| Compound | Symmetry | observed | Method | Bulk modulus [GPa] |
|---|---|---|---|---|
| CsSbF6 | R-3 | - | r²SCAN | 15 |
| sulfur (S) | #154 | S (orthorhombic, Fddd): bulk modulus 7.7 GPa | r²SCAN+rVV10 | 19 |
| FeVTe3 | P21/m | - | r²SCAN+rVV10 | 27 |
| ZnGaPbSb₃ (zinc gallium lead antimonide) | #44 | - | r²SCAN+rVV10 | 48 |
| SrLa2Co3O9 | P-1 | - | r²SCAN | 176 |
| Sc₃Bi₂S (scandium bismuth sulfide) | #71 | - | PBEsol | 74 |
| Ba2Ag2Te3 | C2/m | - | r²SCAN | 35 |
| Li₄Ni₃Mn₃O₁₂ (lithium nickel manganese oxide) | #2 | - | r²SCAN+U | 107 |
| Chevrel-phase DyMo₆Se₈ | - | - | r²SCAN | 81 |
| WMoC2 | Pmm2 | Mo0.5W0.5C (alloy, P-6m2): bulk modulus 399.9 GPa (in situ high-pressure XRD) | r²SCAN | 383 |
| SrMn₂₃F₄₈ (strontium manganese fluoride) | #1 | - | r²SCAN+U | 72 |
| Sm3OSF5 | Pm | - | r²SCAN | 101 |
| Ti-Tc compound TiTc₂ | #139 | - | r²SCAN | 248 |
| B1 zinc selenide | - | ZnSe (zincblende, F-43m): bulk modulus 62 GPa (ultrasonic) | r²SCAN+rVV10 | 85 |
| Tl₃WO₇ (thallium tungsten oxide) | #63 | - | r²SCAN | 125 |
| GaZr₃N₂ (gallium zirconium nitride) | #194 | - | r²SCAN | 181 |
| CsErCdTe3 | Cmcm | - | r²SCAN+rVV10 | 23 |
| NaNd₃MnTi₃O₁₂ | #1 | - | r²SCAN+U | 155 |
| Sc₂In₂S (scandium indium sulfide) | #166 | - | r²SCAN | 68 |
| Ga2SnO4 | Ama2 | - | r²SCAN | 61 |
| aluminum monosulfide (AlS) | #166 | - | r²SCAN+rVV10 | 35 |
| NiIr₃O₆ (nickel iridium oxide) | #10 | - | r²SCAN | 235 |
| CaScSb (calcium scandium antimonide) | #139 | - | PBEsol | 53 |
| alpha-trititanium pentoxide | - | - | r²SCAN+U | 186 |
| KP | P212121 | - | r²SCAN | 21 |
| BaRuP (barium ruthenium phosphide) | #129 | - | r²SCAN | 39 |
| MnGa₃₅N₃₆ (manganese gallium nitride) | #8 | - | r²SCAN | 195 |
| Pd8Au2Te | C2/m | - | r²SCAN | 165 |
| TlYTe₂ (thallium yttrium telluride) | #166 | - | r²SCAN+rVV10 | 36 |
| Y₂Ir₂Ge (yttrium iridium germanide) | #15 | - | r²SCAN | 126 |
| Hg₈Cd₃PtTe₈S₄ | #8 | - | r²SCAN+rVV10 | 46 |
| AgSbSe | #62 | - | r²SCAN+rVV10 | 47 |